Calculated properties

Hg1 P1 Pt5 (P4/mmm) by PET-OMAD-S (machine-learned potential) => average volume per atom 15.6 Å^3/atom
Ni2MnIn (Fm-3m) by GGA-PBE => a-axis length 6.051 angstrom, ρ_calc 8.610 g/cm³, average nearest-neighbour interatomic distance 2.620 angstrom, shortest In nearest-neighbour distance 2.620 angstrom, d_max from In to its first coordination shell 2.620 angstrom; vs measured: a = 6.068 Å
B1 Ga1 P2 (R3m), -4.5% biaxial strain in the (0001) plane, other dimensions held by rev-vdW-DF2 => strain-induced change in total energy 54.72 meV per atom, average of the two in-plane principal stresses (tension taken as positive) -13.15 GPa
4H-tin(IV) sulfide (P63mc) by r²SCAN => calculated Eg (direct) 1.885 eV; vs measured: SnS2 (P-3m1): smallest direct gap = 2.88 eV (optical measurement)
SnSiO4 (Cmmm), +3% biaxial strain in the (010) plane by GGA-PBE => a-axis length 6.519 angstrom, b 6.464 angstrom, cell length c 3.067 angstrom, ρ_calc 5.417 g/cm³, average nearest-neighbour interatomic distance 1.906 angstrom, shortest Si nearest-neighbour distance 1.841 angstrom
Co1 Pt2 Rh1 (C2/m), +1% uniaxial strain along [001] by GGA-PBE => net spin moment 0.80 μ_B/atom
NbW4Ge3Si7 (Cm) by GGA-PBEsol => average volume per atom 14.0 Å^3/atom
Ba1 Hf2 O6 Sr1 (P4/mmm) by HSE06@PBE => calculated Eg (direct) 5.715 eV
As1 Ge1 Pd2 Sr1 (I4mm) by GGA-PBEsol => electronic density of states near the Fermi level (within about 0.2 eV) 0.485 states/eV per atom
Ge1 Si1 (R-3m), -0.5% biaxial strain in the (11-20) plane by GGA-PBE => average volume per atom 21.9 Å^3/atom
Ba2SrTi3O9 (Cmmm), -2.4% uniaxial strain along [010] by GGA-PBE (remark: doubtful) => hole conductivity effective mass (directional harmonic mean) 1.210 mₑ
rhombohedral barium titanium oxide (R3m), -1.5% uniaxial strain along [0001] by PET-OMat-S (machine-learned potential) => average volume per atom 13.4 Å^3/atom; vs measured: unstrained BaTiO3 (R3m): volume = 12.84 Å³/atom (diffraction)
Bi1 O6 Pb2 Ta1 (Amm2), -2.25% biaxial strain in the (001) plane, other dimensions held by GGA-PBEsol => CBM effective mass 0.49 mₑ
Mg1 Se2 Zn1 (R3m) by GLLB-SC => hole conductivity effective mass (directional harmonic mean) 0.394 mₑ
Hg1 Mg3 S1 Te3 (Pmm2), +0.5% uniaxial strain along [100] by PBE0+D3(BJ)-ATM => calculated Eg (direct) 2.632 eV
Hf3 Nb1 O8 (P-4m2), +1% biaxial strain in the (001) plane by GGA-PBE (remark: doubtful) => strain-induced change in total energy 3.900 meV per atom
Al3 As2 P1 (P3m1), -2.4% biaxial strain in the (0001) plane by PET-OMAD-S (machine-learned potential) => average volume per atom 21.3 Å^3/atom
Al1 Bi2 O6 Ti1 (Amm2), -1% uniaxial strain along [010] by SevenNet-0 (machine-learned potential) => strain-induced change in total energy 0.607 meV per atom, uniaxial stress (+ tensile, − compressive) -1.585 GPa
hexagonal yttrium(III) oxide (P-3m1) by PET-OMat-S (machine-learned potential) => lowest zone-center optical phonon frequency (negative if imaginary) 132.0 cm⁻¹
Hf1 O6 Sr2 Zr1 (P21/c), +2.4% biaxial strain in the (001) plane by HSE06@PBE => calculated band gap 5.48 eV
Br2 K2 P2 Zn3 (Ima2), +1.5% shear strain between [001] and [100] by GGA-PBE => average nearest-neighbour interatomic distance 2.612 angstrom, shortest K nearest-neighbour distance 3.405 angstrom, d_max from K to its first coordination shell 4.367 angstrom
AlB3N4 (P-6m2) by PBE+D3(BJ) => average volume per atom 10.3 Å^3/atom
Cu1 Zr3 (Pm-3m) by r²SCAN => electronic density of states near the Fermi level (within about 0.2 eV) 1.225 states/eV per atom, Fermi-surface average of vF 2.801 10⁵ m/s
ZrS2 (Pca21) by GFN1-xTB (tight binding) => ΔE relative to Fm-3m -80.43 meV per atom
Mg2 Se1 Te3 Zn2 (Pmm2) by GLLB-SC => calculated Eg (direct) 2.300 eV
C3 Si1 (Imm2), +3% uniaxial strain along [100] by GGA-PBEsol => average volume per atom 8.2 Å^3/atom
4H-SiC (P63mc), +1.2% shear strain between [11-20] and [1-100] by EDIP (force field) => strain-induced change in total energy 0.717 meV per atom, shear stress τ 1.839 GPa
Fe2 Mn1 (C2/m), -2.25% uniaxial strain along [100] by vdW-DF-cx (remark: doubtful) => net spin moment 0.00 μ_B/atom
Li1 O6 Sr3 Ta1 (R-3c) by PBE0@PBE => calculated band gap 6.33 eV
Mo1 P2 V1 (Imm2) by SCAN (remark: doubtful: it includes the strain energy of another functional's geometry) => formation enthalpy -0.75 eV per atom
MoRu (P-6m2) by LDA => average volume per atom 14.1 Å^3/atom
In1 N8 Sc1 Y6 (R-3m) by LAK => calculated band gap 1.01 eV